First-principles data

AlB2-type MgB2 (space group P6/mmm), -1.6% uniaxial strain along [0001] by PBEsol → atomic volume 9.3 Å³ per atom; vs observed: unstrained MgB2 (P6/mmm): volume = 9.68 Å³/atom (diffraction)
cubic rhenium trioxide (space group Pm3̄m), under uniaxial strain of -1.5% in the [110] direction by PBE (remark: doubtful) → density of states N(E) averaged over approximately EF ± 0.2 eV 0.217 states/eV per atom